Calculated properties

tetragonal Ti-Co-Sn compound TiCo<sub>2</sub>Sn in P4/mmm, +1% (001) biaxial strain
functional: HSE06
remark: doubtful
magnetization M: 0.5 Bohr magnetons per atom
expt.: unstrained TiCo2Sn (Fm-3m): saturation moment per atom 0.49 μB

tetragonal Ti-Co compound Ti<sub>2</sub>Co in I4/mmm, uniaxial [110] strain of -1.2%
functional: HSE03
magnetization M: 0.2 Bohr magnetons per atom

monoclinic Pd<sub>6</sub>MnNiS<sub>8</sub> (palladium manganese nickel sulfide) in P2/m, +1% strain along the [100] axis, no transverse cell relaxation
functional: HSE06
magnetization M: 0.3 Bohr magnetons per atom

rhombohedral RbFeF<sub>6</sub> (rubidium iron fluoride) in R-3m, parallel spin alignment
functional: r2SCAN
magnetization M: 0.4 Bohr magnetons per atom

orthorhombic ScMnGe (scandium manganese germanide) in Pnma
functional: HISS
remark: not the ground state
magnetization M: 1.3 Bohr magnetons per atom

CdCoF5 in Immm, spins alternating (110) planes
functional: r2SCAN
magnetization M: 0.0 Bohr magnetons per atom

monoclinic CdMnS<sub>2</sub> (cadmium manganese sulfide) in Cm
functional: SCAN
magnetization M: 0.0 Bohr magnetons per atom

trigonal Fe-Pt compound Fe<sub>2</sub>Pt in P-3m1, under 20 GPa pressure
functional: PBEsol
magnetization M: 2.0 Bohr magnetons per atom

tetragonal Ga<sub>2</sub>NiCo<sub>2</sub>PtFe<sub>2</sub> in P-4m2
functional: AM05+SOC
magnetization M: 1.0 Bohr magnetons per atom

VSnPtSe6 in Cm, spins ferromagnetic
functional: LDA
magnetization M: 0.1 Bohr magnetons per atom

tetragonal Ta-Mn-In compound TaMn<sub>2</sub>In in P4/mmm
functional: r2SCAN
magnetization M: 1.4 Bohr magnetons per atom

Hf3Mn4Al in R-3m
functional: PBEsol+SOC
magnetization M: 0.6 Bohr magnetons per atom

tetragonal Fe<sub>3</sub>B<sub>2</sub> (iron boride) in P4/mbm, under 6 GPa pressure
functional: r2SCAN
magnetization M: 1.3 Bohr magnetons per atom

tetragonal BaMo<sub>2</sub>O<sub>4</sub> (barium molybdenum oxide) in I4<sub>1</sub>/amd
functional: HSE06
magnetization M: 0.0 Bohr magnetons per atom

tetragonal Sm-Mn-Sn compound SmMn<sub>2</sub>Sn<sub>2</sub> in I4/mmm
functional: HISS
magnetization M: 1.2 Bohr magnetons per atom

rhombohedral Sr<sub>3</sub>CoPtO<sub>6</sub> (strontium cobalt platinum oxide) in R-3c
functional: EV93
magnetization M: 0.3 Bohr magnetons per atom

tetragonal Ru-Ni compound Ru<sub>4</sub>Ni<sub>5</sub> in I4/mmm, at the lattice parameters of Ru<sub>4</sub>Ir<sub>5</sub>
functional: PBEsol
magnetization M: 0.3 Bohr magnetons per atom

trigonal BiMn<sub>2</sub>F<sub>9</sub> (bismuth manganese fluoride) in P-3m1
functional: HSE06
magnetization M: 0.7 Bohr magnetons per atom

tetragonal Co-Rh-Zn compound Co<sub>4</sub>Rh<sub>5</sub>Zn in P4/mmm, uniaxial [100] strain of +2%
functional: PBEsol
magnetization M: 0.8 Bohr magnetons per atom

MnFePd2 in I4/mmm, on the lattice of TiFePd2
functional: HSE06
magnetization M: 2.0 Bohr magnetons per atom

beta-MnO2 in P42/mnm, -0.75% biaxial strain in the (001) plane
functional: LDA
magnetization M: 0.0 Bohr magnetons per atom

orthorhombic Fe-Pd-Pt-Ni compound FePd<sub>2</sub>PtNi<sub>4</sub> in Pmmm
functional: HSE06
magnetization M: 1.0 Bohr magnetons per atom

trigonal Ca<sub>3</sub>Mn<sub>2</sub>FeO<sub>9</sub> (calcium manganese iron oxide) in P3m1, at the lattice parameters of Sr<sub>3</sub>Mn<sub>2</sub>FeO<sub>9</sub>
functional: PBEsol
magnetization M: 0.3 Bohr magnetons per atom

monoclinic CuLiCe<sub>2</sub>O<sub>2</sub>S<sub>2</sub> in P2<sub>1</sub>/m
functional: PBEsol
magnetization M: 0.2 Bohr magnetons per atom

monoclinic Ir-Co-Ni compound IrCo<sub>2</sub>Ni<sub>2</sub> in C2/m
functional: LDA
magnetization M: 0.9 Bohr magnetons per atom

trigonal BaInVF<sub>6</sub> (barium indium vanadium fluoride) in P3m1, 120° spiral spin structure
functional: HSE12
magnetization M: 0.0 Bohr magnetons per atom

trigonal TiV<sub>2</sub>S<sub>4</sub>Se<sub>2</sub> in P3m1
functional: rev-vdW-DF2
magnetization M: 0.2 Bohr magnetons per atom

tetragonal vanadyl molybdate (VMoO<sub>5</sub>) in P4/n
functional: mBEEF
remark: doubtful
magnetization M: 0.1 Bohr magnetons per atom

K2ReF6 in P-3m1
functional: AM05
magnetization M: 0.3 Bohr magnetons per atom

trigonal CsScMnI<sub>6</sub> (cesium scandium manganese iodide) in P312, +3% (0001) biaxial strain
functional: HSE06
magnetization M: 0.6 Bohr magnetons per atom

tetragonal Sc<sub>5</sub>Co<sub>4</sub>Si (scandium cobalt silicide) in P4/mmm
functional: BLYP+SOC
magnetization M: 0.1 Bohr magnetons per atom

tetragonal Fe-Ni-Zn compound FeNi<sub>4</sub>Zn<sub>3</sub> in P4/mmm, +2% (001) biaxial strain
functional: WC
magnetization M: 0.4 Bohr magnetons per atom